ZrAu2 (I4/mmm) | SCAN | Zr spin magnetic moment m_s: 0.11 μ_B
ZrCl3 (P6_3/mcm) | vdW-DF2 | Zr spin magnetic moment m_s: 0.00 μ_B
CsCl-type ZrCo | vdW-DF2 | Zr spin magnetic moment m_s: 0.08 μ_B | Co spin magnetic moment m_s: 1.07 μ_B
Zr2Co (I4/mcm) | rev-vdW-DF2 | Zr spin magnetic moment m_s: 0.00 μ_B | Co spin magnetic moment m_s: 0.00 μ_B
C15 ZrCo2 (Fd-3m) | r2SCANh | Zr spin magnetic moment m_s: 0.53 μ_B | Co spin magnetic moment m_s: 1.60 μ_B
Zr3Al (Pm-3m) | DFT-PBE | Zr spin magnetic moment m_s: 0.00 μ_B
C15 ZrFe2 (Fd-3m) | rev-vdW-DF2 | Zr spin magnetic moment m_s: 0.36 μ_B | Fe spin magnetic moment m_s: 1.81 μ_B; vs lab value: ordered moment -0.32 μB (single crystal, for Zr, 4.2 K, polarized and unpolarized neutron diffraction), ordered moment 1.56 μB (MgCu2 type, for Fe)
AuBe5-type ZrNi5 (F-43m) | hybrid DFT (HSE06) | Zr spin magnetic moment m_s: 0.29 μ_B | Ni spin magnetic moment m_s: 1.04 μ_B